Ga<sub>5</sub>AlN<sub>6</sub> in P3m1
functional: DFT-r2SCAN
volume: 11 Å³ per atom

MnNi5 in Cmmm
functional: DFT-PBEsol
longitudinal speed of sound in a polycrystal: 6.221 km/s
transverse speed of sound in a polycrystal: 3.419 km/s
elastic Debye temperature: 515.7 K

Cs2BaCaZnSe4 in Cm, +1% biaxial strain in the (010) plane
functional: PET-OMAD-S (machine-learned potential)
volume: 36 Å³ per atom

CaFeBiHfO<sub>6</sub> in R3
functional: WC
remark: not the ground state
net magnetic moment: 0.5 μB per atom

La<sub>2</sub>AuAg<sub>3</sub> in Pmm2
functional: DFT-r2SCAN
density of states within about 0.4 eV of the Fermi level: 0.707 states/eV per atom

GaAl<sub>2</sub>BSb<sub>4</sub> in P3m1
functional: DFT-r2SCAN
volume: 26 Å³ per atom

Ag3BiSe4 in I-42m
functional: TM
density of states within about 0.2 eV of the Fermi level: 0.540 states/eV per atom

La3CuAl3Ge2 in P-62m
functional: HISS+SOC
calculated band gap: 0.0 eV

Sc2AlGa in P4/mmm
functional: DFT-PBEsol
density of states within about 0.2 eV of the Fermi level: 0.418 states/eV per atom
mean Fermi velocity: 3.892 10⁵ m/s
shear modulus (Hill average): 38.62 GPa
Young's modulus (Hill average): 100.1 GPa
elastic constant C11: 169.1 GPa
elastic constant C12: 0.88 GPa

Ni2Te in Cmcm, +1% biaxial strain in the (010) plane
functional: r2SCAN+rVV10
lattice constant a: 3.636 Å
lattice constant b: 15.63 Å
lattice constant c: 3.676 Å
density: 7.790 g/cm³
mean distance to the nearest neighbour: 2.458 Å
shortest distance from Te to its first shell of neighbours: 2.457 Å

Cu<sub>2</sub>InBSe<sub>4</sub> in I-4
functional: DFT-PBEsol
elastic Debye temperature: 282.7 K

SrZnCdGeSi in C2
functional: r2SCAN+SOC
volume: 21 Å³ per atom

HfZr<sub>4</sub>Zn<sub>3</sub> in P4/mmm
functional: DFT (LDA)
calculated band gap: 0.0 eV

Os<sub>4</sub>Si<sub>3</sub>Ge in R3, same cell size and shape as V<sub>4</sub>Si<sub>3</sub>Ge
functional: DFT-HSE06
calculated band gap: 1.1 eV

B<sub>5</sub>N<sub>4</sub>P in I-4m2
functional: SevenNet-l3i5 (machine-learned potential)
remark: doubtful: it relaxed to a cell whose proportions differ from the given one's by over 8%
lowest optical phonon at the zone centre (negative if imaginary): 222.0 cm⁻¹

MgNiAgIn in F-43m
functional: AM05
density of states within about 0.2 eV of the Fermi level: 0.384 states/eV per atom
mean Fermi velocity: 8.835 10⁵ m/s

Al4NPAs2 in P-42m, +2% biaxial strain in the (001) plane, other dimensions held
functional: DFT (LDA)
density of states within about 0.2 eV of the Fermi level: 0.039 states/eV per atom

MoCu<sub>2</sub> in I4/mmm
functional: DFT-r2SCAN
volume: 13 Å³ per atom

V5Pt in C2/m
functional: RPA@r2SCAN
formation energy: -0.3 eV per atom

4H-SiC in P63mc, +1.5% biaxial strain in the (10-10) plane
functional: OFR2
volume: 11 Å³ per atom
measured: unstrained SiC (27-layer polytype, R3m): volume = 10.34 Å³/atom (diffraction)

Zr<sub>2</sub>NbCo<sub>2</sub> in Immm
functional: DFT-PBEsol
volume: 16 Å³ per atom

Na<sub>3</sub>InI<sub>6</sub> in R-3
functional: DFT-PBEsol
mean electronic relative permittivity: 4.337
long-wavelength refractive index (mean over directions): 2.083

InGaTe<sub>2</sub> in I4/mcm
functional: DFT (LDA)
lowest optical phonon at the zone centre (negative if imaginary): -45.31 cm⁻¹

BiInS<sub>2</sub> in R3m
functional: DFT-PBEsol
volume: 26 Å³ per atom

NiPS in P3m1
functional: DFT-HSE06
calculated band gap: 0.0 eV

Au<sub>4</sub>Ag<sub>2</sub>ZnCd in I4/mmm, +3% strain along the [110] axis, no transverse cell relaxation
functional: DFT-PBEsol
remark: without LO-TO splitting
highest zone-center phonon frequency: 153 cm⁻¹

MnFePtGa in F-43m
functional: TM
net magnetic moment: 1.0 μB per atom

Fe<sub>8</sub>Co<sub>2</sub>SnGe in I4/mmm
functional: DFT-PBEsol
net magnetic moment: 1.6 μB per atom

PtAg<sub>8</sub> in I4/mmm
functional: r2SCAN-L
volume: 17 Å³ per atom

ScNbMoGa in P4mm, (110) plane strained biaxially by +1%, remaining dimensions unchanged
functional: DFT-r2SCAN
remark: without LO-TO splitting
highest zone-center phonon frequency: 262 cm⁻¹

NbAg<sub>2</sub>Au in I4/mmm
functional: MACE-MPA-0 (machine-learned potential)
remark: doubtful: it relaxed to a cell whose proportions differ from the given one's by over 8%
volume: 18 Å³ per atom

Hf<sub>3</sub>N<sub>4</sub> in C2/m
functional: optB86b-vdW
calculated band gap: 1.0 eV
measured: Hf3N4 (cubic Th3P4 type, I-43d): band gap = 1.8 eV (nearly direct; spectroscopy combined with theory, soft X-ray spectroscopy)